Simulation summary

In experiments on CuAlTe2 (I-42d), the thermal conductivity is 5.6 W/(m K) (300 K, less the electrons' part). We ran r2SCAN meta-GGA on chalcopyrite CuAlTe2 (temperature: 300) and found that its lattice thermal conductivity in its best direction at 300 K by the Boltzmann equation in r2SCAN is 9.84 W/(m K), its mean lattice thermal conductivity with one isotope of each element at 300 K by the Boltzmann equation in r2SCAN is 10.03 W/(m K), its share of the heat-carrying phonons' scattering that is by four-phonon collisions at 300 K by the Boltzmann equation in r2SCAN is 16.0 %, its free path beyond which half of the heat is carried at 300 K by the Boltzmann equation in r2SCAN is 149.7 nm, its lattice thermal conductivity along a at 300 K by the Boltzmann equation in r2SCAN is 9.84 W/(m K) and its lattice thermal conductivity along b at 300 K by the Boltzmann equation in r2SCAN is 9.84 W/(m K). When Ag2CuAsS4 (No. 82) is calculated with r2SCAN meta-GGA, the lattice thermal conductivity in its best direction at 300 K by the Boltzmann equation in r2SCAN is 0.50 W/(m K). When MgPtO3 (No. 148) (temperature: 300) is calculated with r2SCAN meta-GGA, the lattice thermal conductivity in its best direction at 300 K by the Boltzmann equation in r2SCAN is 24.80 W/(m K), the mean lattice thermal conductivity with one isotope of each element at 300 K by the Boltzmann equation in r2SCAN is 21.33 W/(m K), the share of the heat-carrying phonons' scattering that is by four-phonon collisions at 300 K by the Boltzmann equation in r2SCAN is 4.3 %, the free path beyond which half of the heat is carried at 300 K by the Boltzmann equation in r2SCAN is 74.3 nm, the lattice thermal conductivity along a at 300 K by the Boltzmann equation in r2SCAN is 24.80 W/(m K) and the lattice thermal conductivity along b at 300 K by the Boltzmann equation in r2SCAN is 24.80 W/(m K). We ran r2SCAN meta-GGA on CoFeSe2 (P-4m2) (temperature: 300) (remark: without scattering by spins) and found that its lattice thermal conductivity in its best direction at 300 K by the Boltzmann equation in r2SCAN is 16.77 W/(m K), its mean lattice thermal conductivity with one isotope of each element at 300 K by the Boltzmann equation in r2SCAN is 16.71 W/(m K), its lattice thermal conductivity along a at 300 K by the Boltzmann equation in r2SCAN is 16.77 W/(m K), its lattice thermal conductivity along b at 300 K by the Boltzmann equation in r2SCAN is 16.77 W/(m K) and its lattice thermal conductivity along c at 300 K by the Boltzmann equation in r2SCAN is 15.40 W/(m K). We ran r2SCAN meta-GGA on ordered InAs0.5P0.5 (No. 31) and found that its lattice thermal conductivity in its best direction at 300 K by the Boltzmann equation in r2SCAN is 36.26 W/(m K). We ran r2SCAN+rVV10 on Ag2ZnSiTe4 (No. 121) (temperature: 300) and found that its lattice thermal conductivity in its best direction at 300 K by the Boltzmann equation in r2SCAN is 1.39 W/(m K), its mean lattice thermal conductivity with one isotope of each element at 300 K by the Boltzmann equation in r2SCAN is 1.25 W/(m K), its share of the heat-carrying phonons' scattering that is by four-phonon collisions at 300 K by the Boltzmann equation in r2SCAN is 22.2 %, its free path beyond which half of the heat is carried at 300 K by the Boltzmann equation in r2SCAN is 14.6 nm, its lattice thermal conductivity along a at 300 K by the Boltzmann equation in r2SCAN is 1.39 W/(m K) and its lattice thermal conductivity along b at 300 K by the Boltzmann equation in r2SCAN is 1.39 W/(m K). We ran r2SCAN meta-GGA on LaSbSiO6 (No. 182) and found that its lattice thermal conductivity in its best direction at 300 K by the Boltzmann equation in r2SCAN is 11.71 W/(m K). We ran r2SCAN+rVV10 on V2O5 (Pnma) and found that its lattice thermal conductivity in its best direction at 300 K by the Boltzmann equation in r2SCAN is 7.43 W/(m K).